InPS4 (space group No. 82), -3% [001] uniaxial strain | DFT-r2SCAN | computed bandgap 2.7 eV [experimental value: unstrained InPS4 (I-4): band gap 3.44 eV]
GeBi4Te7 (space group No. 164) | HSE06@PBE | computed bandgap 0.6 eV [experimental value: band gap 0.17 eV (layered, alternating Bi2Te3 quintuple and GeBi2Te4 septuple layers, PbBi4Te7 type, single crystal, 23 K, ARPES)]
GaBAs2 (space group P-4m2), at 4 GPa | DFT-PBE | computed bandgap 0.3 eV
19H-SiC (space group No. 156), under biaxial strain of +2.25% in the (11-20) plane, other dimensions fixed | mBJ | computed bandgap 2.7 eV [experimental value: unstrained SiC (2H, P63mc): band gap 3.2 eV]
TaSbO5 (space group No. 107), under an applied pressure of 6 GPa | HSE06@PBE | computed bandgap 3.9 eV
ordered Sc0.5Al0.5N (space group No. 166) | DFT-HSE06 | computed bandgap 1.9 eV
ordered Mg0.5Zn0.5Te (space group No. 156), biaxial ε∥ = +1.2%, (0001) plane | HSE06@PBE | computed bandgap 2.2 eV
Cr2CN (space group No. 187) | DFT-PBE | computed bandgap 0.0 eV
BiSb5Te9, sheet | PBE0@PBE | computed bandgap 1.6 eV
alpha-SnS (space group No. 62) | DFT (LDA) (remark: doubtful) | computed bandgap 0.8 eV [experimental value: band gap 1.05 eV (alpha-SnS, orthorhombic Pnma)]
WSe2, two-dimensional structure, isotropic in-plane strain of +1% | DFT-PBE | computed bandgap 1.4 eV
KO3Br (space group No. 160), +2.4% [1-100] uniaxial strain | PBE0@PBE | computed bandgap 6.3 eV